{"formula": "In3AsSb2", "sg": "#156", "xc": "rVV10", "density of states within about 0.4 eV of the Fermi energy [states/eV per atom]": 0.065}
{"formula": "TaNb5N6", "sg": "#189", "xc": "LDA", "density of states within about 0.4 eV of the Fermi energy [states/eV per atom]": 0.203}
{"formula": "ScTlSeS", "sg": "#11", "case": "SL with (m, n) = (2, 2)", "xc": "PET-OMat-S (machine-learned potential)", "G_Hill [GPa]": 25.26, "Young's modulus (Voigt–Reuss–Hill average) [GPa]": 63.94, "Poisson's ratio (Voigt–Reuss–Hill average)": 0.266, "longitudinal wave speed c_L in a polycrystal [km s⁻¹]": 3.644, "transverse sound velocity v_t of the polycrystalline aggregate [km s⁻¹]": 2.059, "θ_D^el [K]": 232.8}
{"formula": "Pt3As", "sg": "#139", "xc": "GGA-PBE", "density of states within about 0.4 eV of the Fermi energy [states/eV per atom]": 0.565}
{"formula": "HfSTe", "case": "isolated sheet", "xc": "LDA", "E_vac − E_F [eV]": 4.87}
{"formula": "In3GaTe2S2", "sg": "#156", "xc": "PBE+D3(BJ)", "effective mass of electrons [m_e]": 0.09}
{"formula": "WMoCo6", "sg": "P-6m2", "xc": "GGA-PBE", "cell volume per atom [Å³ per atom]": 11.5}
{"formula": "Co2AgPd", "sg": "#187", "case": "SL with (m, n) = (4, 4)", "xc": "PET-OMat-S (machine-learned potential)", "enthalpy of formation [eV per atom]": 0.27}
{"formula": "Sb2SeTe2", "case": "isolated sheet, bilayer, one layer rotated by 180°, Te directly above Se", "xc": "PBE+D3", "remark": "doubtful", "ionisation energy [eV]": 5.29}
{"formula": "PtIrCo", "sg": "#156", "xc": "GGA-PBEsol", "remark": "not the ground state; doubtful: it includes the strain energy of another functional's geometry", "enthalpy of formation [eV per atom]": 0.05}
{"formula": "FePt2Ni", "sg": "#47", "xc": "GGA-PBEsol", "density of states within about 0.4 eV of the Fermi energy [states/eV per atom]": 1.103, "spin polarization near the Fermi level [%]": -23.49, "largest on-site spin moment [μ_B]": 2.934}
{"formula": "Al6SnAu", "sg": "P4/mmm", "case": "1 + 1 superlattice", "xc": "GGA-PBEsol", "theoretical electronic band gap [eV]": 0.00}
{"formula": "ordered Si0.5Ge0.5C3", "sg": "#115", "case": "SL with (m, n) = (1, 1)", "xc": "PBEsol+D3", "effective mass of electrons [m_e]": 0.47}
{"formula": "MgZnSn2Se4", "sg": "#6", "case": "SL with (m, n) = (2, 2)", "xc": "GGA-PBEsol", "cell volume per atom [Å³ per atom]": 26.6}
{"formula": "LiGaSeS", "sg": "P2/c", "case": "2 + 2 superlattice", "xc": "GGA-PBEsol", "density [g/cm^3]": 4.437, "average nearest-neighbor distance ⟨d_NN⟩ [Å]": 2.514, "lattice parameter a [Å]": 6.176, "b [Å]": 7.271, "c-axis lattice parameter [Å]": 6.257, "interaxial angle β in the conventional cell [degrees]": 90.55}
{"formula": "Cu3RhN", "sg": "#221", "xc": "LDA", "net magnetization [Bohr magnetons per atom]": 0.00}
{"formula": "BaSrZr2O6", "sg": "#123", "xc": "rigid-ion Morse (force field)", "cell volume per atom [Å³ per atom]": 14.6}
{"formula": "HfSe2", "case": "isolated sheet, bilayer, one layer rotated by 180°, Se directly above Hf", "xc": "PBE+D3(BJ)", "binding energy per unit area between the two layers [J/m^2]": 0.381}
{"formula": "GaAlSiO", "sg": "#156", "xc": "MACE-MPA-0 (machine-learned potential)", "maximum zone-centre vibrational frequency of the computational cell [cm-1]": 638.3}
{"formula": "WZ GaAs", "xc": "MACE-MPA-0+D3(BJ) (machine-learned potential)", "elastic stiffness coefficient c44 [GPa]": 28.22}
{"formula": "MoSeTe", "sg": "#187", "xc": "PBE+D3(BJ)", "cell volume per atom [Å³ per atom]": 21.8}
{"formula": "LaYCF", "sg": "#166", "case": "SL with (m, n) = (4, 4)", "xc": "optB88-vdW", "remark": "doubtful: the k-mesh, or the interpolation on it, may be too coarse", "density of states within about 0.4 eV of the Fermi energy [states/eV per atom]": 0.377}
{"formula": "ordered Hf0.5Zr0.5O2", "sg": "#51", "case": "SL with (m, n) = (2, 2)", "xc": "GGA-PBE", "static dielectric constant ε_0": 15.0, "measured": "Hf0.5Zr0.5O2 (ferroelectric orthorhombic, Pca21): static permittivity = 40 (film, 10 nm, C-V measurement)"}
{"formula": "SnPbSi4Ge6", "sg": "#25", "case": "SL with (m, n) = (1, 1)", "xc": "LDA", "bulk modulus B_0 [GPa]": 72}